Calculated properties

We ran vdW-DF2 on rock-salt CaSe (remark: without LO-TO splitting) and found that its maximum zone-center phonon frequency (no LO-TO splitting) is 162 cm⁻¹. Experiment gives it a highest zone-centre phonon of 168 cm⁻¹ (single crystal, infrared reflection).
We ran AM05 on ilmenite FeTiO3 [R-3] and found that its cell volume per atom is 10.1 Å³ per atom. In experiments on it, the volume is 10.53 Å³/atom (diffraction).
We ran r2SCAN+D4 on Cs2SnP2Se6 [P21/c] and found that its formation energy is -0.71 eV atom⁻¹.
We ran DFT-r2SCAN on Li2O4W [R-3, No. 148] and found that its lattice constant a is 14.336 Å and its c-axis length is 9.553 Å. When Li2O4W (R-3) is measured, a = 14.376, c = 9.616 Å (powder X-ray diffraction).
When scheelite O4SrW [I4_1/a, No. 88] is calculated with PBE0, the computed band gap is 6.95 eV.
When A15 GeNb3 is calculated with BEEF-vdW, the longitudinal velocity of sound is 5.47 km s⁻¹, the vT is 2.65 km s⁻¹ and the Debye temperature θD is 343 K. Experimentally, it has a longitudinal speed of sound of 5.78 km/s (300 K), a transverse speed of sound of 2.9 km/s (300 K) and a Debye temperature of 304 K (A15, calorimetric, low-temperature specific heat).
When scacchite (Cl2Mn) is calculated with DFT-PBE, the Mn spin magnetic moment ms is 4.36 μB.
When modified-fluorite O2Ru is calculated with DFT-PBEsol, the formation energy is -1.06 eV atom⁻¹. In experiments on O2Ru (tetragonal, P42/mnm), the formation enthalpy is -305 kJ/mol (298 K).
When ISSc [Pmmn, No. 59] is calculated with RPBE, the lattice constant a is 3.980 Å, the cell parameter along the b axis is 5.150 Å and the c-axis length is 11.105 Å.
When antifluorite Li2Se is calculated with DFT-PBE, the lattice constant a is 6.008 Å. Measurements on Li2Se (Fm-3m) find a = 6.002 Å (antifluorite).
When Mn3B4 [Immm] is calculated with r2SCAN+rVV10, the cohesive energy E_coh is 5.50 eV atom⁻¹.
When L12 Pt3Tm is calculated with HSEsol, the cell volume per atom is 16.1 Å³ per atom. In the lab, Pt3Tm (Pm-3m) shows a volume of 16.48 Å³/atom (diffraction).
When LiMgO4V [Cmcm, No. 63] is calculated with r2SCAN0, the computed band gap is 6.32 eV. When it is measured, the band gap is 3.43 eV (powder, UV-Vis diffuse reflectance).
When Al is calculated with vdW-DF3-opt2, the longitudinal velocity of sound is 6.47 km s⁻¹, the vT is 3.22 km s⁻¹ and the Debye temperature θD is 423 K. In experiments on it, the longitudinal speed of sound is 6300 m/s, or 6.3 km/s (293 K), the transverse speed of sound is 3.04 km/s (polycrystal, 295 K) and the Debye temperature is 428 K (compiled low-temperature limit).
We ran BLYP on FePb4S14Sb6 [P2_1/c, No. 14] (remark: it relaxed far from the starting structure) and found that its bulk modulus K is 10 GPa.
We ran B3LYP on YIG (Fe5O12Y3) and found that its bulk modulus K is 156 GPa. In experiments on it, the bulk modulus is 163.97 GPa (garnet, cubic, 293 K, adiabatic, from single-crystal elastic constants, ultrasonic pulse).
When bismuthinite (Bi2S3) is calculated with revTPSS, Reuss's bound, as under hydrostatic pressure, the bulk modulus K is 31 GPa. In experiments on Bi2S3 (Pnma), the bulk modulus is 38.9 GPa (powder, pressure-volume equation of state).
We ran LAK on HgIn2Te4 [I-42m, No. 121] (at the r2SCAN+rVV10 geometry) and found that its computed band gap is 1.06 eV. Experiment gives it a band gap of 0.9 eV (defect stannite, single crystal, 300 K, direct, E perpendicular to c, electroreflectance).
We ran revPBE on α-MnMoO4 [C2/m, No. 12] and found that its formation energy is -1.78 eV atom⁻¹. Experiment gives MnMoO4 (C2/m) a formation enthalpy of -1192 kJ/mol (298 K).
We ran OFR2 on tetragonal Na3SbS4 [P-421c] and found that its computed min. direct gap is 2.07 eV.
When K3SbS4 [Cmc21] is calculated with revPBE, the cell volume per atom is 33.2 Å³ per atom. When it is measured, the volume is 29.12 Å³/atom (diffraction).
When YbTe [Fm-3m] is calculated with DFT-PBEsol, the formation energy is -1.54 eV atom⁻¹.
We ran DFT-HSE06 on Mg3Sb2 [P-3m1, No. 164] and found that its computed band gap is 0.57 eV. In the lab, it shows a band gap of 0.82 eV (hexagonal).
We ran DFT-r2SCAN on barite-type O4SSr (remark: of the electrons alone, at long wavelengths) and found that its index of refraction is 1.64 and its linear birefringence is 0.0113. Experimentally, it has a refractive index of 1.622 (celestine) and a size of the birefringence of 0.009 (celestite, single crystal, at 589 nm).